DFT results

monoclinic BaBiO<sub>3</sub> (C2/m), +2% (001) biaxial strain
functional: DFT (PBEsol)
remark: without LO-TO splitting
top zone-centre optical mode: 457 cm-1
measured: unstrained BaBiO3 (monoclinic distorted perovskite, C2/m): highest zone-centre phonon 570 cm⁻¹ (Raman scattering)